DFT results

compound; space group; system; method; result; experiment
LaAl2Si2; P-3m1; +2% biaxial strain in the (0001) plane; PBEsol+D3; "D(E) averaged from about 0.2 eV below to about 0.2 eV above E_F 0.377 states/eV per atom; total energy per atom referenced to zero strain 6.277 meV/atom; ⟨σ_∥⟩ (tension positive) 2.357 GPa"; -
Ni4TeS3; Pm, monoclinic; uniaxial ε_[100] = +1.5%, ε_⊥ = 0; optB88-vdW; D(E) averaged from about 0.2 eV below to about 0.2 eV above E_F 0.750 states/eV per atom; -
Au2In2B; Immm; -; r2SCAN; D(E) averaged from about 0.2 eV below to about 0.2 eV above E_F 0.282 states/eV per atom; -
Mg5C; R-3m, rhombohedral; -; r2SCAN+SOC; D(E) averaged from about 0.2 eV below to about 0.2 eV above E_F 0.444 states/eV per atom; -
TaMn4Ru; F-43m, cubic; -; PBEsol; "D(E) averaged from about 0.2 eV below to about 0.2 eV above E_F 0.951 states/eV per atom; G_Hill 138.2 GPa; Young's modulus E in the Hill approximation 359.6 GPa; C11 468.1 GPa; C12 216.9 GPa; C44 147.4 GPa"; -
Mo3Co; Pm-3n, cubic; keeping the Mo3Al lattice; LDA; "D(E) averaged from about 0.2 eV below to about 0.2 eV above E_F 1.243 states/eV per atom; spin polarization around the Fermi energy -25.06 %; largest local magnetic moment (spin contribution) 1.081 μ_B"; -
Hf4IrAu; P4/mmm, tetragonal; uniaxial ε_[001] = +3%, ε_⊥ = 0; r2SCAN; "D(E) averaged from about 0.2 eV below to about 0.2 eV above E_F 0.492 states/eV per atom; applied uniaxial stress (σ > 0 for tension) 5.483 GPa"; -
Zr2MgIn; I4/mmm, tetragonal; -; HSE06; "D(E) averaged from about 0.2 eV below to about 0.2 eV above E_F 0.722 states/eV per atom; average Fermi velocity 4.667 10⁵ m/s"; -
Au2Cu2SnSb; I4mm; -1% biaxial strain in the (001) plane; r2SCAN-L; D(E) averaged from about 0.2 eV below to about 0.2 eV above E_F 0.319 states/eV per atom; -
V7Cr; I4/mmm; +3% biaxial strain in the (001) plane, other dimensions held; HSE06; "D(E) averaged from about 0.2 eV below to about 0.2 eV above E_F 1.230 states/eV per atom; total energy per atom referenced to zero strain 30.68 meV/atom; ⟨σ_∥⟩ (tension positive) 11.66 GPa"; -
ScPt6Zn; P4/mmm, tetragonal; -; WC; D(E) averaged from about 0.2 eV below to about 0.2 eV above E_F 0.771 states/eV per atom; -
Ti3Mg5; Pmmm; on the lattice of Ti3In5; TM; "D(E) averaged from about 0.2 eV below to about 0.2 eV above E_F 0.764 states/eV per atom; spin polarization around the Fermi energy 12.30 %; largest local magnetic moment (spin contribution) 0.693 μ_B"; -
TiNbMoCu5; P4/mmm, tetragonal; -; LDA; D(E) averaged from about 0.2 eV below to about 0.2 eV above E_F 0.874 states/eV per atom; -
3R-niobium(IV) selenide; -; (0001) biaxial strain, ε = +1%; r2SCAN+D3(BJ); "D(E) averaged from about 0.2 eV below to about 0.2 eV above E_F 0.957 states/eV per atom; average Fermi velocity 2.271 10⁵ m/s; total energy per atom referenced to zero strain 2.910 meV/atom; ⟨σ_∥⟩ (tension positive) 1.941 GPa"; -
CaLaAgCu; F-43m, cubic; -; r2SCAN; "D(E) averaged from about 0.2 eV below to about 0.2 eV above E_F 0.726 states/eV per atom; average Fermi velocity 4.460 10⁵ m/s; G_Hill 21.55 GPa; Young's modulus E in the Hill approximation 56.80 GPa; C11 78.20 GPa; C12 38.85 GPa"; -
HfTiSi; P4/nmm, tetragonal; +2.4% uniaxial strain parallel to [110]; TM; "D(E) averaged from about 0.2 eV below to about 0.2 eV above E_F 0.805 states/eV per atom; total energy per atom referenced to zero strain 6.656 meV/atom; applied uniaxial stress (σ > 0 for tension) 5.644 GPa"; -
BaGa3Al; I4mm, tetragonal; -; OFR2; D(E) averaged from about 0.2 eV below to about 0.2 eV above E_F 0.288 states/eV per atom; -
AgBrCl; P21/m; -; PBEsol; D(E) averaged from about 0.2 eV below to about 0.2 eV above E_F 0.705 states/eV per atom; -
Ti3Ag; Pm-3n, cubic; (001) biaxial strain, ε = -3%; WC; D(E) averaged from about 0.2 eV below to about 0.2 eV above E_F 1.233 states/eV per atom; -
KRbAuBr3F; Pm; -; HSE06; "D(E) averaged from about 0.2 eV below to about 0.2 eV above E_F 0.387 states/eV per atom; G_Hill 6.04 GPa; Young's modulus E in the Hill approximation 15.60 GPa; Poisson's ratio (Voigt–Reuss–Hill average) 0.291; speed of sound (longitudinal, polycrystalline) 2.159 km s⁻¹; polycrystalline transverse sound velocity 1.172 km s⁻¹"; -
palladium (Pd); Fm-3m, cubic; (111) biaxial strain, ε = +1.5%; optB86b-vdW; "D(E) averaged from about 0.2 eV below to about 0.2 eV above E_F 2.246 states/eV per atom; average Fermi velocity 2.866 10⁵ m/s; intraband plasma frequency ω_p (isotropic average) 7.199 eV; unscreened plasma energy in the basal plane 7.006 eV; bare c-axis plasma frequency ω_p,c 7.571 eV; bulk resistivity × MFP, directional mean 4.233 10⁻¹⁶ Ω m²"; unstrained Pd (Fm-3m): plasma energy = 5.67 eV (from infrared Drude fit, optical), plasma energy = 5.46 eV (Drude fit by eye to infrared optical constants)
MgYLu2O; P4/mmm, tetragonal; -; HSEsol; D(E) averaged from about 0.2 eV below to about 0.2 eV above E_F 0.424 states/eV per atom; -
Sn5Ge2Si3; Imm2; -1.6% biaxial strain in the (100) plane; HSE06; "D(E) averaged from about 0.2 eV below to about 0.2 eV above E_F 0.038 states/eV per atom; total energy per atom referenced to zero strain 5.952 meV/atom; ⟨σ_∥⟩ (tension positive) -2.125 GPa"; -
L11 PtPd; R-3m; -; LDA; "D(E) averaged from about 0.2 eV below to about 0.2 eV above E_F 1.821 states/eV per atom; average Fermi velocity 3.630 10⁵ m/s"; -
A15 Nb3Si; Pm-3n, cubic; +1% uniaxial strain parallel to [110]; WC; D(E) averaged from about 0.2 eV below to about 0.2 eV above E_F 1.365 states/eV per atom; -
SrTiIr; P4/nmm, tetragonal; -; PBEsol; "D(E) averaged from about 0.2 eV below to about 0.2 eV above E_F 1.101 states/eV per atom; intraband plasma frequency ω_p (isotropic average) 2.550 eV; unscreened plasma energy in the basal plane 3.007 eV; bare c-axis plasma frequency ω_p,c 1.196 eV; bulk resistivity × MFP, directional mean 20.26 10⁻¹⁶ Ω m²; ρλ figure of merit for basal-plane transport 14.90 10⁻¹⁶ Ω m²"; -
AuPt2Zn; I-4m2, tetragonal; (001) biaxial strain, ε = -1%; r2SCAN; "D(E) averaged from about 0.2 eV below to about 0.2 eV above E_F 0.557 states/eV per atom; average Fermi velocity 4.590 10⁵ m/s; total energy per atom referenced to zero strain 1.385 meV/atom; ⟨σ_∥⟩ (tension positive) -1.430 GPa"; -
CdEr3N; Pm-3m, cubic; -; HSE06; "D(E) averaged from about 0.2 eV below to about 0.2 eV above E_F 0.323 states/eV per atom; spin polarization around the Fermi energy -31.75 %; largest local magnetic moment (spin contribution) 3.002 μ_B"; -
Nb2Pd3; Immm, orthorhombic; -; r2SCAN; D(E) averaged from about 0.2 eV below to about 0.2 eV above E_F 0.687 states/eV per atom; -
PbGe2Si2; R3m, rhombohedral; -; PBEsol; "D(E) averaged from about 0.2 eV below to about 0.2 eV above E_F 0.091 states/eV per atom; G_Hill 35.36 GPa; Young's modulus E in the Hill approximation 88.77 GPa; C11 110.3 GPa; C12 38.91 GPa; C13 30.79 GPa"; -
MgHg2SSe2; P3m1; -; BLYP; D(E) averaged from about 0.2 eV below to about 0.2 eV above E_F 0.504 states/eV per atom; -
NiGaSn; F-43m; -; HSE06; "D(E) averaged from about 0.2 eV below to about 0.2 eV above E_F 0.254 states/eV per atom; average Fermi velocity 12.84 10⁵ m/s"; -